rhombohedral intermetallic BaGa (space group No. 166), neutral interstitial O atom (O_i), 28-atom supercell, Ba-rich conditions by r²SCAN => energy of formation -3.96 eV
(110) tetragonal intermetallic Fe3Co2Pd surface (space group No. 123), 5.8-Å-thick slab by GGA-PBEsol => magnetic moment per atom 2.07 μB/atom
orthorhombic intermetallic Ba2Pt3Ga (space group No. 25), neutral Ba self-interstitial (Ba_i), supercell of 24 atoms by GGA-PBEsol => mean density of states in a window of roughly ±0.4 eV centred on EF 0.456 states/eV per atom
trigonal ZrTi5C6 (zirconium titanium carbide) (space group No. 164), neutral Ti monovacancy (VTi) (site 3 of 3), vs. pure elements, 48 atoms/cell by optB88-vdW (remark: doubtful: it includes the strain energy of another functional's geometry) => energy of formation 8.99 eV
Cu2InSn (space group Pmc21) by MACE-MPA-0 (machine-learned potential) => bulk modulus 70 GPa
AuIn2 (space group Fm-3m), Bi substituting for In, 1 in 16 by r2SCAN+rVV10 => mean density of states in a window of roughly ±0.4 eV centred on EF 0.322 states/eV per atom
SrPtTeO6 (space group P312) by r²SCAN => electron effective mass m* 2.55 m₀
tetragonal intermetallic La2Au3ZnGa4 (space group No. 115), Al at the Ga position (AlGa) (site 1 of 3), site fraction 1/16 by r2SCAN+SOC => mean density of states in a window of roughly ±0.4 eV centred on EF 0.416 states/eV per atom
hexagonal intermetallic Mo2Ir3Co3 (space group No. 187), Re at the Mo position (ReMo) (site 1 of 2), site fraction 1/6 by LDA => mean density of states in a window of roughly ±0.4 eV centred on EF 0.929 states/eV per atom, spin polarisation of the electronic states near the Fermi level 1.98 %, total spin magnetic moment of the cell 3.637 μ_B, max. atomic spin moment ms 0.457 μ_B
IrCo5Ni4 (space group P3m1), Pd substituting for Ni (site 2 of 4), 25% Pd by WC => mean density of states in a window of roughly ±0.4 eV centred on EF 1.150 states/eV per atom, spin polarisation of the electronic states near the Fermi level -44.88 %, total spin magnetic moment of the cell 10.79 μ_B, max. atomic spin moment ms 1.789 μ_B
monoclinic MgZn5O6 (magnesium zinc oxide) (space group No. 12), (100) face, 6.4-Å-thick slab by HSE => surface energy σ 0.70 J m-2
anatase HfO2 (space group I41/amd), (110) surface, 8.4 Å film by HSE06@PBE => theoretical minimum direct energy gap 5.484 eV [experimental value: bulk HfO2 (monoclinic, P21/c): smallest direct gap 5.61 eV (powder, 300 K, diffuse reflectance)]